Li2WO4 (space group R-3) was studied in RPBE, where its atomic volume equals 14.9 Å³/atom. Experiment gives Li2WO4 (R-3) a volume of 13.61 Å³/atom (diffraction). Within PET-OMat (a learned potential that was trained on PBE), at its own relaxed structure and not DFT's, antifluorite Mg2Ge (space group Fm-3m) is found to have an atomic volume of 21.9 Å³/atom. Within vdW-DF3-opt2, Bi₂Cs₃Br₉ (space group P3̄m1) is found to have an atomic volume of 37.6 Å³/atom. Experimentally, it has a volume of 38.79 Å³/atom (diffraction). Within r2SCAN, Cu₃Pt (space group Pm3̄m) is found to have an atomic volume of 12.5 Å³/atom. AlTi₂C MAX phase (space group P6₃/mmc) was studied in HSE06, where its atomic volume equals 13.7 Å³/atom. Within PBE, yellow-phase CsSnI3 (space group Pnma) is found to have an atomic volume of 47.3 Å³/atom. Experiment gives CsSnI3 (Pnma) a volume of 43.59 Å³/atom (300 K, diffraction). strontianite (SrCO₃) (space group Pnma) was studied in BLYP, where its atomic volume equals 13.9 Å³/atom. In experiments on it, the volume is 12.95 Å³/atom (diffraction). Within r2SCAN, Fe₁₄Y₂B (space group P4₂/mnm) is found to have an atomic volume of 13.4 Å³/atom. As measured, it has a volume of 13.54 Å³/atom (diffraction). LuCd₄O₁₀B₃ (space group Cm) was studied in RPBE, where its atomic volume equals 12.6 Å³/atom. Experimentally, it has a volume of 11.77 Å³/atom (293 K, diffraction). α-MoZnO₄ was studied in PBE0, where its atomic volume equals 14.6 Å³/atom. When it is measured, the volume is 14.27 Å³/atom (diffraction). perovskite KMgF3 (space group Pm-3m) was studied in PBEsol, where its atomic volume equals 12.7 Å³/atom. When it is measured, the volume is 12.67 Å³/atom (diffraction). rhombohedral Sb was studied in LAK (remark: it relaxed far from the starting structure), where its atomic volume equals 37.5 Å³/atom. In experiments on it, the volume is 30.14 Å³/atom (diffraction).